Compound & Space group & Method & Result & measured \\
\hline
TiGeO4 & Pmn21 & DFT (PBE) & density 4.990 g/cm³; mean distance to the nearest neighbour 1.920 Å; lattice constant a 2.935 Å; lattice constant b 9.150 Å; lattice constant c 4.572 Å; mean distance from the Ti site to its 6 nearest neighbours 1.971 Å & - \\
TaNbW2Al12 & Pmmm, #47 & r2SCAN meta-GGA & density 6.564 g/cm³; mean distance to the nearest neighbour 2.692 Å; lattice constant a 3.804 Å; lattice constant b 7.666 Å; lattice constant c 8.373 Å; mean distance from the W site to its 12 nearest neighbours 2.773 Å & - \\
SnSSe & I212121 & PBE+D3(BJ) & density 4.500 g/cm³; mean distance to the nearest neighbour 2.473 Å; lattice constant a 5.598 Å; lattice constant b 5.673 Å; lattice constant c 10.68 Å; shortest distance from Sn to another atom 2.433 Å & - \\
Ga3InAs4 & Cm, #8 & DFT (PBE) & density 5.149 g/cm³; mean distance to the nearest neighbour 2.510 Å; lattice constant a 15.37 Å; lattice constant b 4.126 Å; lattice constant c 7.160 Å; β of the conventional cell 117.6 ° & - \\
CrZnSe2 & P3m1 & DFT (PBEsol) & density 5.010 g/cm³; mean distance to the nearest neighbour 2.448 Å; lattice constant a 3.938 Å; lattice constant c 6.794 Å; mean distance from the Cr site to its 4 nearest neighbours 2.478 Å & - \\
ScGaN2 & Imma, #74 & DFT (PBEsol) & density 5.721 g/cm³; mean distance to the nearest neighbour 2.146 Å; lattice constant a 6.210 Å; lattice constant b 8.676 Å; lattice constant c 6.150 Å & - \\
LiH & Fm-3m & DFT (PBEsol) & density 0.837 g/cm³; mean distance to the nearest neighbour 1.990 Å; lattice constant a 3.980 Å; mean distance from the Li site to its 6 nearest neighbours 1.990 Å & density 0.77 g/cm³ (293 K, approximate), a = 4.083 Å (rock-salt, 298 K, natural lithium, x-ray diffraction) \\
HgMgS2 & P3m1, #156 & DFT (PBE) & density 4.797 g/cm³; mean distance to the nearest neighbour 2.506 Å; lattice constant a 4.148 Å; lattice constant c 6.713 Å; mean distance from the Mg site to its 4 nearest neighbours 2.489 Å & - \\
GaN & P63/mmc, #194 & rev-vdW-DF2 & density 4.396 g/cm³; mean distance to the nearest neighbour 1.849 Å; lattice constant a 3.203 Å; lattice constant c 7.118 Å; mean distance from the Ga site to its 3 nearest neighbours 1.849 Å & GaN (P63mc): density 6.095 g/cm³ \\
Mn3Ge & Pm-3m & DFT (PBEsol) & density 8.427 g/cm³; mean distance to the nearest neighbour 2.548 Å; lattice constant a 3.603 Å; mean distance from the Mn site to its 12 nearest neighbours 2.548 Å & a = 3.802 Å (powder, X-ray Rietveld refinement) \\
MoReTe4 & P-6m2, #187 & rev-vdW-DF2 & density 8.606 g/cm³; mean distance to the nearest neighbour 2.719 Å; lattice constant a 3.587 Å; lattice constant c 13.72 Å; mean distance from the Mo site to its 6 nearest neighbours 2.742 Å & - \\
Fe3PtCo & P4mm, #99 & DFT (PBEsol) & density 11.66 g/cm³; mean distance to the nearest neighbour 2.487 Å; lattice constant a 2.755 Å; lattice constant c 15.81 Å; mean distance from the Co site to its 12 nearest neighbours 2.532 Å & - \\
Hf5TiN6 & P2/m, #10 & DFT (PBEsol) & density 12.85 g/cm³; mean distance to the nearest neighbour 2.212 Å; lattice constant a 5.453 Å; lattice constant b 3.151 Å; lattice constant c 7.707 Å; β of the conventional cell 90.05 ° & - \\
W3Ru2Al3 & Pmm2, #25 & DFT (PBE) & density 11.62 g/cm³; mean distance to the nearest neighbour 2.644 Å; lattice constant a 3.113 Å; lattice constant b 4.408 Å; lattice constant c 8.696 Å; mean distance from the W site to its 14 nearest neighbours 2.869 Å & - \\
CdZn3Te4 & P3m1, #156 & DFT (PBE) & density 5.446 g/cm³; mean distance to the nearest neighbour 2.701 Å; lattice constant a 4.435 Å; lattice constant c 14.66 Å; mean distance from the Te site to its 4 nearest neighbours 2.729 Å & - \\
Pb4C3Ge & P3m1 & rev-vdW-DF2 & density 8.864 g/cm³; mean distance to the nearest neighbour 2.374 Å; lattice constant a 3.895 Å; lattice constant c 13.37 Å; mean distance from the Pb site to its first shell of neighbours 2.349 Å & - \\